Cs2PO3F (Pnma): theory against experiment

### Volume
| source | value | notes |
|---|---|---|
| measured | 20.65 Å³/atom | 100 K, diffraction |
| measured | 20.90 Å³/atom | 240 K, diffraction |
| r2SCAN | 20.89 Å³/atom | calculated |
| PBEsol | 20.48 Å³/atom | calculated |
| SevenNet-0 (machine-learned potential) | 22.2 Å³/atom | calculated |